DFT results

| Formula | Symmetry | Method | Remark | Result | measured |
|---|---|---|---|---|---|
| triclinic TlInP2Se6 | P-1 | PBE+D3 | D3 may have made this false | unit cell dimension a 6.462 Å; unit-cell edge length b 7.474 Å; unit cell dimension c 12.208 Å; α 100.14 °; angle between the a and c axes 93.61 °; angle between the a and b axes 114.41 ° | - |
| rhombohedral Sn4As3 | R-3m | AM05 | - | unit cell dimension a 4.080 Å; unit cell dimension c 35.889 Å | a = 4.09, c = 36.06 Å (laitakarite type) |
| tetragonal Hf2Au | I4/mmm | PBEsol | - | unit cell dimension a 3.206 Å; unit cell dimension c 11.547 Å | a = 3.231, c = 11.606 Å (X-ray powder diffraction) |
| tetragonal tungsten monoboride | - | RPBE | - | unit cell dimension a 3.156 Å; unit cell dimension c 17.046 Å | a = 3.115, c = 16.92 Å (α-MoB type, tetragonal) |
| L21 Ni2TaAl | - | PBE0 | - | unit cell dimension a 5.933 Å | a = 5.96 Å |
| YbTe | Fm-3m | r²SCAN+rVV10 | - | unit cell dimension a 6.226 Å | a = 6.366 Å (diffraction) |
| monoclinic Pb4(BO3)2(SO4) | P21/c | revTPSS | - | unit cell dimension a 6.992 Å; unit-cell edge length b 15.984 Å; unit cell dimension c 9.572 Å; angle between the a and c axes 109.08 ° | - |
| tetragonal dicopper antimonide | P4/nmm | r²SCAN | - | unit cell dimension a 3.999 Å; unit cell dimension c 6.057 Å | a = 4 Å (tP6) |
| ReSi | P213 | r²SCAN+D4 | - | unit cell dimension a 4.757 Å | a = 4.775 Å (FeSi type) |
| CdI2-type GeI2 | P-3m1 | r²SCAN+D4 | - | unit cell dimension a 4.241 Å; unit cell dimension c 6.979 Å | a = 4.245 Å (CdI2 type) |
| orthorhombic lanthanum gallate | Pnma | HSE06+D3 | - | unit cell dimension a 5.448 Å; unit-cell edge length b 7.701 Å; unit cell dimension c 5.469 Å | a = 3.875 Å (perovskite, on the paper's own axes) |
| gamma-germanium nitride | Fd-3m | HSE06 | - | unit cell dimension a 8.191 Å | a = 8.213 Å (γ, spinel) |